DFT results

Calculations on RhCo in R-3m with LDA yield a D(E) averaged from about 0.2 eV below to about 0.2 eV above E_F of 1.590 states/eV per atom, a mean magnitude of the group velocity on the Fermi surface of 3.717 10⁵ m/s, a spin polarization P close to the Fermi level of -0.65 % and a maximum site-projected spin moment of 1.288 μB.

Calculations on Hf2N5Zr3 in R-3m, No. 166 (uniaxial strain ∥ [010]: +1%) with PBE yield a mean atomic volume of 12.0 Å³ per atom.

With PBEsol, we obtain for a freestanding sheet of molybdenum ditelluride a lowest zone-center optical phonon frequency (negative if imaginary) of 117.8 cm^-1.

With SCAN, we obtain for GaAlAs2 in C222 (remark: doubtful: it includes the strain energy of another functional's geometry) a formation energy from the elements of -0.49 eV per atom.

With PBE, we obtain for AlInO3 in R3, No. 146 a mean atomic volume of 11.6 Å³ per atom.

Calculations on Se4TiZr in P-6m2, No. 187 with r²SCAN (remark: doubtful) yield a D(E) averaged from about 0.2 eV below to about 0.2 eV above E_F of 0.191 states/eV per atom.

Calculations on MoRu3 in P-6m2, No. 187 with PBE yield a D(E) averaged from about 0.2 eV below to about 0.2 eV above E_F of 0.979 states/eV per atom and a mean magnitude of the group velocity on the Fermi surface of 4.655 10⁵ m/s.

With PBEsol, we obtain for vanadium pentoxide in C2/c, No. 15 (using the Nb2O5 cell parameters) a theoretical minimum direct band gap of 2.179 eV. Measurements on unstrained V2O5 (Pmmn) find a smallest direct gap of 2.3 eV (powder, diffuse reflectance).

With r²SCAN+rVV10, we obtain for CrI2P2W in P-6m2, No. 187 (using the WMoP2I2 cell parameters) (remark: doubtful) a D(E) averaged from about 0.2 eV below to about 0.2 eV above E_F of 0.677 states/eV per atom.

Calculations on cupric oxide in P6_3/mmc, No. 194 (at 2.5 GPa) with LDA (remark: doubtful) yield a D(E) averaged from about 0.4 eV below to about 0.4 eV above E_F of 0.908 states/eV per atom.

Calculations on YSc2Ga2N5 in R3m with MACE-MPA-0 (machine-learned potential) yield a mean atomic volume of 11.3 Å³ per atom.

With PET-OMat-S+D3(BJ) (machine-learned potential), we obtain for GaBNP in P-6m2 (+1% biaxial strain in the (0001) plane) (remark: without LO-TO splitting) a highest Γ-point phonon frequency of 934 cm^-1.

Calculations on a freestanding sheet of PtS4Zr (uniaxial strain of -2% in the sheet plane, transverse to the shortest primitive vector) with PBEsol (remark: without LO-TO splitting) yield a highest Γ-point phonon frequency of 343 cm^-1.

With LDA, we obtain for strontium zinc oxide in P3m1, No. 156 (at 0.5 GPa) a theoretical electronic band gap of 1.13 eV. As measured, SrZnO2 (Pnma) has a band gap of 3.95 eV (nanostructure, optical absorption edge).

With PET-MAD-S 1.6 (machine-learned potential), we obtain for HfN6Zr5 in Cm, No. 8 a Hill-averaged shear modulus G_H of 168.2 GPa and a Young's modulus (Voigt–Reuss–Hill average) of 408.8 GPa.

With PBEsol, we obtain for LiNaO6V2 in C2/c, No. 15 ((001) biaxial strain, ε = -1%) an a-axis length of 9.907 Å, a lattice parameter b of 9.941 Å, a unit-cell edge length c of 5.796 Å, a mass density of 2.853 g/cm³, an average nearest-neighbor distance ⟨d_NN⟩ of 1.780 Å and a minimum distance from V to its nearest neighbors of 1.649 Å. When LiNaO6V2 (C2/c) is measured, a = 10.184, b = 9.067, c = 5.832 Å (X-ray diffraction, on the paper's own axes).

With PBE, we obtain for InGa3AlSb5 in R3m (-2% biaxial strain in the (0001) plane) an a-axis length of 4.370 Å, a unit-cell edge length c of 55.15 Å, a mass density of 5.241 g/cm³, an average nearest-neighbor distance ⟨d_NN⟩ of 2.690 Å, a minimum distance from Ga to its nearest neighbors of 2.679 Å and a first-shell Ga bond distance (max.) of 2.694 Å.

Calculations on AsGaMg3 in Pm-3m, No. 221 with PBEsol yield a Hill-averaged Poisson ratio of 0.328, an isotropic aggregate V_P of 4.473 km s⁻¹, a S-wave velocity of the polycrystalline material of 2.261 km s⁻¹ and a Debye temperature Θ_D from the average sound velocity of 259.6 K.

Calculations on BiHfKO6Sr in P4/nmm, No. 129 with SevenNet-0 (machine-learned potential) yield a formation energy from the elements of -2.25 eV per atom.

With PET-OMAD-S (machine-learned potential), we obtain for GeSb2SeTe3 in Imm2 (remark: without LO-TO splitting) a highest Γ-point phonon frequency of 203 cm^-1.

With RPBE, we obtain for Hf2N4NbTi in Pmmm, No. 47 ((100) biaxial strain, ε = +2%) a D(E) averaged from about 0.2 eV below to about 0.2 eV above E_F of 0.400 states/eV per atom.

With PBE+U, we obtain for Mn5O15PrSr4 in C2/m, No. 12 a mean atomic volume of 11.7 Å³ per atom.

Calculations on YbMg2Bi2 in P-3m1 (+1.2% biaxial strain in the (0001) plane) with PBE (remark: without LO-TO splitting) yield a highest Γ-point phonon frequency of 214 cm^-1.

Calculations on Ge2N2O in Cmc21 (+1% biaxial strain in the (001) plane, other dimensions held) with PBEsol yield a strain energy E_s of 1.635 meV atom⁻¹ and an avg. in-plane stress (+ = tension) of 2.015 GPa.